First-principles data

Q: What does AM05 give for ordered Mg0.5Zn0.5O (space group P-4m2, tetragonal)?
A: The calculated minimum direct band gap is 2.022 eV.
Experimentally, Mg0.5Zn0.5O (alloy, P63mc) has a band gap of 4.5 eV (film).

Q: What does rVV10 give for ordered In0.75Ga0.25Se0.5S0.5 (space group R3m, rhombohedral)?
A: The B_0 is 30 GPa.

Task: estimate the r²SCAN result for ordered Mg0.8Zn0.2O (space group I4/m, tetragonal).
Answer: unit-cell edge length a 6.663 Å, unit-cell parameter c 4.208 Å, crystal density 4.313 g cm⁻³ and average distance from each atom to its closest neighbor 2.088 Å

Q: What does r²SCAN-L give for GaPSSe3 (space group P1, triclinic)?
A: The hole conductivity effective mass (directional harmonic mean) is 0.765 m₀.

Task: estimate the PET-OMAD-S (machine-learned potential) result for MgPb3Sn2Se6 (space group P3m1, trigonal) (+1.8% shear strain between [11-20] and [1-100]) (remark: without LO-TO splitting).
Answer: top zone-centre optical mode 231 cm^-1

Q: What does DFT-LDA give for Sr2ZnO3 (space group Immm, orthorhombic)?
A: The formation energy from the elements is -2.70 eV per atom.

Task: estimate the HSEsol+SOC result for Zn6S3Se2Te (space group P3m1, trigonal).
Answer: volume per atom 21.7 Å³/atom

Task: estimate the GGA-PBEsol result for Ta3Ni (space group P4/mmm).
Answer: B_0 213 GPa

Q: What does GGA-PBEsol give for CaTiPd2 (space group P4/mmm, tetragonal)?
A: The volume per atom is 18.2 Å³/atom.

Task: estimate the HSE result for Sc2InY2N5 (space group C2/m, monoclinic).
Answer: calculated band gap E_g 1.75 eV

Task: estimate the DFT-LDA result for Pb2LaTaO6 (space group R-3, rhombohedral) (remark: doubtful: it includes the strain energy of another functional's geometry).
Answer: formation energy from the elements -2.66 eV per atom

Task: estimate the PET-OMat-S+D3(BJ) (machine-learned potential) result for MgSc2SnN4 (space group I-42m, tetragonal).
Answer: elastic modulus C44 64.48 GPa, isotropic Poisson ratio (VRH) 0.336, longitudinal sound velocity v_l (polycrystalline) 6.807 km/s, transverse elastic wave velocity in the polycrystal 3.380 km/s and elastic Debye temperature θ_D 466.1 K

Task: estimate the BEEF-vdW result for L12 Pt3Pd.
Answer: density of states within about 0.2 eV of the Fermi energy 1.940 states/eV per atom, Drude plasma energy ħω_p averaged over directions 7.130 eV and ρ × λ (directional average) 4.492 10⁻¹⁶ Ω m²

Q: What does SCAN+rVV10 give for LaBiO2Te (space group I4mm, tetragonal)?
A: The hole conductivity effective mass (directional harmonic mean) is 0.540 m₀.

Q: What does GGA-PBEsol give for TaAu2Al (space group P63/mmc)?
A: The formation energy from the elements is -0.05 eV per atom.

Task: estimate the PET-MAD-S 1.6 (machine-learned potential) result for Ge4RuP4 (space group P1, triclinic) (-1.5% biaxial strain in the (001) plane).
Answer: total energy per atom referenced to zero strain 4.992 meV atom⁻¹ and mean in-plane stress (negative in compression) -2.971 GPa